DFT results

CrO2Cl2 (P21, monoclinic) (pressure: 1 GPa) was studied in LC-ωPBE, where its computed E_g^dir equals 8.914 eV.
Within DFT-PBEsol, Ag2Cu3Pt2 (R3m, rhombohedral) is found to have a computed electronic band gap of 0.00 eV.
Zn5Pd4Rh (P4/mmm, tetragonal) was studied in MN15-L, where its D(E) averaged from about 0.2 eV below to about 0.2 eV above E_F equals 0.253 states/eV per atom.
BiNiPd6 (P4/mmm, tetragonal) was studied in DFT-r2SCAN (remark: doubtful: the run may have ended in a false, metastable or unconverged electronic or spin state), where its D(E) averaged from about 0.2 eV below to about 0.2 eV above E_F equals 1.010 states/eV per atom, its spin polarization P close to the Fermi level equals -49.98 % and its largest local magnetic moment (spin contribution) equals 1.178 μB.
Hg7Se5Te2 (R3m) was studied in PET-OMAD-S (machine-learned potential), where its elastic modulus C44 equals 10.35 GPa, its polycrystalline Poisson's ratio ν (Hill average) equals 0.379, its polycrystalline longitudinal sound velocity equals 2.787 km s⁻¹, its shear sound speed (polycrystalline) equals 1.230 km s⁻¹ and its elastic-constant Debye temperature T_D equals 132.4 K.
Al4Ga2P3As3 (P3m1, trigonal) was studied in MACE-MPA-0 (machine-learned potential) (remark: without LO-TO splitting), where its ω_max(Γ) equals 407 1/cm.
Within SCAN, CdCaOS (P63mc, hexagonal) (+1% strain applied along the [0001] axis) (remark: doubtful: the pseudopotential, basis or grid may have caused an error) is found to have a computed E_g^dir of 2.139 eV.
Sn2PbBaO6 (Amm2, orthorhombic) (biaxially strained by +1% in the (001) plane) was studied in DFT-PBEsol, where its average electron effective mass equals 0.37 m0.
Within PET-OMat-S (machine-learned potential), Ni4PdCo (C2/m, monoclinic) is found to have an E_f of 0.04 eV/atom.
Within PBEsol+DMFT, CrCsSb2S7 (C2, monoclinic) is found to have a largest long-lived d-shell local moment in the paramagnetic state of 3.110 μB and a maximum short-time (τ = 0) d-shell moment of 3.319 μB.
Within SevenNet-0 (machine-learned potential), Zn2NiIr2Zr3Mg (Amm2, orthorhombic) (remark: doubtful: it relaxed to a cell whose proportions differ from the given one's by over 8%; without LO-TO splitting) is found to have an ω_max(Γ) of 271 1/cm.
ZrAgP2 (P4/nmm, tetragonal) was studied in DFT-r2SCAN, where its atomic volume equals 17.0 Å³ per atom.
Co2Fe5 (C2/m, monoclinic) (uniaxial ε_[010] = +3%, ε_⊥ = 0) was studied in EAM (force field), where its strain energy E_s equals 7.093 meV atom⁻¹ and its uniaxial tensile stress (negative in compression) equals 6.490 GPa.
Within DFT-r2SCAN, VRb2FrTe4 (I-42m, tetragonal) is found to have an average electron effective mass of 1.05 m0.
Within MACE-MPA-0 (machine-learned potential), SnCd6S3Se4 (Cm, monoclinic) is found to have an E_f of -0.48 eV/atom.
InPt2 (P63/mmc, hexagonal) (lattice fixed to that of Ni2In) was studied in DFT-PBEsol, where its D(E) averaged from about 0.2 eV below to about 0.2 eV above E_F equals 0.270 states/eV per atom.
PuCo2 (Fd-3m) was studied in PBEsol+SOC (remark: doubtful), where its D(E) averaged from about 0.2 eV below to about 0.2 eV above E_F equals 3.187 states/eV per atom and its largest local magnetic moment (spin contribution) equals 0.014 μB.
Within PET-OMAD-S (machine-learned potential), Hg6SSe2Te3 (Pmm2, orthorhombic) (remark: without LO-TO splitting) is found to have an ω_max(Γ) of 235 1/cm.
RbCd2Zn2As3 (P-4m2) was studied in DFT-PBEsol (remark: doubtful: the gap is so narrow that the bands may be inverted), where its hole effective mass (harmonic mean over directions) equals 0.440 m0.
rock-salt MgSe (Fm-3m) (at 2 GPa) was studied in DFT-HSE06, where its atomic volume equals 19.7 Å³ per atom.
Within DFT-r2SCAN, In3Ag3Ni4 (P2/m, monoclinic) is found to have an E_f of 0.07 eV/atom.
Co2FeGe (P4/mmm, tetragonal) was studied in MACE-MPA-0 (machine-learned potential), where its E_f equals -0.12 eV/atom. Experimentally, Co2FeGe (Fm-3m) has a formation enthalpy of -46 kJ/mol, or -0.12 eV per atom (give or take 0.022, at 298 K, by direct synthesis calorimetry).
Within rVV10, 3R-TaSe2 (R3m, rhombohedral) is found to have a D(E) averaged from about 0.2 eV below to about 0.2 eV above E_F of 0.846 states/eV per atom and an avg. Fermi velocity v_F of 2.511 10⁵ m/s.
Within DFT-PBEsol, GdKSSe (R3m, rhombohedral) is found to have a minimum optical phonon frequency ω_min at the Γ point (imaginary modes negative) of 96.00 1/cm.